Calculated properties

* C<sub>6</sub>H<sub>12</sub>N<sub>2</sub>PdS<sub>4</sub> (No. 2): HSE06+D3 lattice constant a 6.465 Å, lattice constant b 7.048 Å, lattice constant c 7.584 Å, density 2.015 g/cm³, mean distance to the nearest neighbour 1.274 Å, shortest distance from Pd to its first shell of neighbours 2.311 Å [expt.: a = 6.482, b = 7.034, c = 7.68 Å (295 K, X-ray diffraction, on the paper's own axes)]
* ZnMn2CrO6 (R3), +0.75% biaxial strain in the (0001) plane: r²SCAN lattice constant a 5.026 Å, lattice constant c 13.46 Å, density 5.470 g/cm³, mean distance to the nearest neighbour 1.944 Å, shortest distance from Mn to its first shell of neighbours 1.926 Å, longest distance from Mn to its first shell of neighbours 2.030 Å
* MnPd<sub>4</sub>Cu (No. 2): GGA-PBEsol lattice constant a 3.679 Å, lattice constant b 4.732 Å, lattice constant c 5.481 Å, density 10.83 g/cm³, mean distance to the nearest neighbour 2.650 Å
* Rb4NiO4 (C2/m): r²SCAN lattice constant a 9.427 Å, lattice constant b 6.435 Å, lattice constant c 6.136 Å, density 4.300 g/cm³, mean distance to the nearest neighbour 2.251 Å, β of the conventional cell 105.4 °
* RuO<sub>4</sub> (No. 15), under biaxial strain of -3% in the (100) plane: r²SCAN+D3(BJ) lattice constant a 9.218 Å, lattice constant b 4.178 Å, lattice constant c 8.022 Å, density 3.937 g/cm³, mean distance to the nearest neighbour 1.688 Å, shortest distance from Ru to its first shell of neighbours 1.688 Å [expt.: unstrained RuO4 (monoclinic, C2/c): density = 3.29 g/cm³ (298 K)]
* YGe<sub>3</sub> (No. 63), at p = 2 GPa: r²SCAN lattice constant a 3.980 Å, lattice constant b 20.91 Å, lattice constant c 3.879 Å, density 6.312 g/cm³, mean distance to the nearest neighbour 2.590 Å
* Mg<sub>3</sub>YTe<sub>4</sub> (No. 65): GGA-PBEsol lattice constant a 8.593 Å, lattice constant b 12.02 Å, lattice constant c 4.160 Å, density 5.198 g/cm³, mean distance to the nearest neighbour 2.965 Å
* CsGeBiBr<sub>6</sub> (No. 149): GGA-PBEsol lattice constant a 7.252 Å, lattice constant c 8.040 Å, density 4.054 g/cm³, mean distance to the nearest neighbour 2.890 Å